DFT results

crystal  symmetry  system  observed  method  V/N [Å3/atom]
CuAuAgPSe$_4$  No. 82  -  -  DFT-LDA  22.0
Ag2Te  P212121  -  Ag2Te (P21/c): volume = 22.56 Å³/atom (297 K, diffraction)  r2SCAN+D3(BJ)-ATM  22.8
Mg$_3$PCl$_3$  No. 6  -  -  HSE06 hybrid DFT  27.8
Zn$_2$HgCdMg$_2$Te$_6$  No. 3  -1.2% (001) biaxial strain  -  DFT (PBEsol)  27.9
Na$_4$K$_3$RbS$_4$  No. 107  -  -  r2SCAN meta-GGA  26.3
PdBaTe  No. 109  -  -  N12  28.6
6H-ZnS  -  external pressure of 1.5 GPa  ZnS (16-layer polytype, P63mc) at ambient pressure: volume = 19.78 Å³/atom (diffraction)  DFT (PBEsol)  18.9
ZnRhIrSi  No. 216  -  -  DFT (PBEsol)  12.9
Sn3H12GaN  R3m  -  -  PET-MAD-S 1.6+D3(BJ) (machine-learned potential)  15.3
Sn$_2$YLa  No. 123  -  -  r2SCAN+SOC  28.8
CuLaSi  No. 194  -  volume = 21.41 Å³/atom (diffraction)  DFT (PBEsol)  20.7
Pd$_8$NbHf$_3$  No. 71  -  -  BEEF-vdW  17.2
TiCr2SiC4  P3m1  -  -  AM05  10.7
Fe3Zn  Pm-3m  -  -  HISS  13.0
Al$_4$In$_3$P$_7$  No. 160  -  -  PET-OMat-S (machine-learned potential)  23.1
NbPd5Zn  P4/mmm  -  -  DFT-LDA  15.0
Al$_3$CuY$_2$  No. 8  -  -  HSE12s  20.5
GaAlMn$_6$N$_2$  No. 225  -  -  r2SCAN meta-GGA  12.2
CSi$_3$Ge$_4$  No. 160  -  -  BLYP  20.8
MgAsTe  No. 31  -  -  r2SCAN meta-GGA  25.8
Rb2KRhF6  Fm-3m  -  volume = 17.48 Å³/atom (diffraction)  rev-vdW-DF2  17.8
Hf3Ga5  Pmmm  -  -  r2SCAN meta-GGA  17.5
ZrNb3N4  I4/mmm  -  -  PET-MAD-S 1.6 (machine-learned potential)  11.1
TlRb$_2$NaF$_6$  No. 148  -1.5% (0001) biaxial strain  -  DFT-LDA  15.8